AuPd3 [Pmm2] by PET-MAD-S 1.6 (machine-learned potential) → volume 15.7 Å³ per atom
zincblende AlSb, -1% uniaxial strain along [110] by PET-MAD-S 1.6 (machine-learned potential) → volume 29.4 Å³ per atom; vs expt.: unstrained AlSb (F-43m): volume = 28.86 Å³/atom (diffraction)
Pb₂NiF₆ (lead nickel fluoride) [P3̄], on the lattice of Sn2NiF6 by rVV10 → largest spin moment on one atom 1.680 μB
zircon (ZrSiO₄), -1% biaxial strain in the (110) plane by TPSSh → computed band gap 5.84 eV; vs expt.: unstrained ZrSiO4 (body-centred tetragonal, I41/amd): band gap = 6.5 eV (approximate experimental value)
Sc₃CoAl₃SiGe [P6̄] by DFT-r2SCAN → computed band gap 0.00 eV
Mg3Al2O6 [R3m] by DFT-r2SCAN (remark: without LO-TO splitting) → highest zone-center phonon 764 cm⁻¹
MgYScPt2 [I-4m2] by DFT-HSE06 → computed band gap 0.00 eV
ZrSn₂S₂Se₄ [P3m1], -2.4% uniaxial strain along [0001] by HSEsol → computed smallest direct gap 1.573 eV
Pb2Fe2OS2F2 [I4/mmm], at 6 GPa by DFT-PBEsol (remark: doubtful: two programs disagree under PBEsol) → spin polarisation near the Fermi level -2.33 %, largest spin moment on one atom 2.431 μB
PbZn₃STe₃ [R3m] by r2SCAN+SOC → formation energy -0.48 eV per atom
Li2PdGa [F-43m] by DFT-r2SCAN → volume 13.9 Å³ per atom
CaAg2SiSe4 [I-42m] by DFT-r2SCAN → formation energy -0.80 eV per atom